Computed values

crystal; space group; case; theory; remark; V/N [Å^3/atom]; measured
monoclinic BiHg3I3; Pm, monoclinic; -; r2SCAN; -; 40.8; -
orthorhombic Mo5Al; Cmmm, orthorhombic; +1.5% biaxial strain parallel to (010); EAM (force field); -; 16.3; -
orthorhombic InAg6Cu2; Immm, orthorhombic; -; MACE-MPA-0 (machine-learned potential); -; 17.2; -
ferroelectric TaLiO3; R3c, rhombohedral; under uniaxial strain of +1% in the [1-100] direction; PBEsol; -; 10.6; unstrained TaLiO3 (R3c): volume 10.57 Å³/atom (293 K, diffraction)
Y3Ga7; Cmmm; -; r2SCAN; -; 20.1; -
double perovskite BiCuCs2Cl6; -; -; WC; -; 27.8; -
CaCrRh2; P4/mmm; at 9 GPa; OFR2; -; 15.1; -
tetragonal In2AuIr11Sc2; I4/mmm, tetragonal; -; PET-OMat-S (machine-learned potential); -; 15.8; -
monoclinic CCl3F3Si; C2/m, monoclinic; -; rVV10; -; 20.2; volume 21.24 Å³/atom (diffraction)
trigonal In3Ni2Ag4Au3; P3m1, trigonal; -; PBEsol; -; 17.1; -
rhombohedral ZnCu2AgSc4; R-3m, rhombohedral; -; WC; -; 17.7; -
Zr3Pt3Ge2Si; P-62m; -; HSE06; -; 16.8; -
monoclinic SnMgP2O8; C2/m, monoclinic; -; HSE06; -; 11.5; -
alpha-Pt3Nb; -; -0.5% biaxial strain parallel to (100); r2SCAN; -; 15.6; unstrained Pt3Nb (P21/m): volume 15.35 Å³/atom (diffraction)
Ga2TaSbO8; Cmmm; at 12 GPa; MACE-MPA-0 (machine-learned potential); -; 10.6; -
tetragonal ZrCdN2; I4_1/amd, tetragonal; under uniaxial strain of +1.5% in the [001] direction; PBEsol; -; 12.7; -
tetragonal ZrGdSb; I4/mmm, tetragonal; -; r2SCAN; -; 25.9; -
tetragonal Al4Ni5Mo; P4/mmm, tetragonal; +1% biaxial strain parallel to (001); r2SCAN; -; 12.0; -
triclinic Pd3Au4FeMn; P1, triclinic; -; r2SCAN; -; 15.8; -
MoNiB2; Pnma; -; SevenNet-l3i5 (machine-learned potential); doubtful: it relaxed to a cell whose proportions differ from the given one's by over 8%; 9.4; -
rhombohedral Fe8Ti3Mg; R3m, rhombohedral; -; PBEsol; doubtful; 12.3; -
hexagonal GaMgLa; P6_3/mmc, hexagonal; -; r²SCAN+D3(BJ); -; 25.5; GaMgLa (P-62m): volume 25.56 Å³/atom (diffraction)
orthorhombic Al4IrNiLu2; Amm2, orthorhombic; +3% biaxial strain parallel to (010); r2SCAN; -; 18.1; -
tetragonal Al5PSb4; I-4, tetragonal; under 3 GPa; PBEsol; -; 26.0; -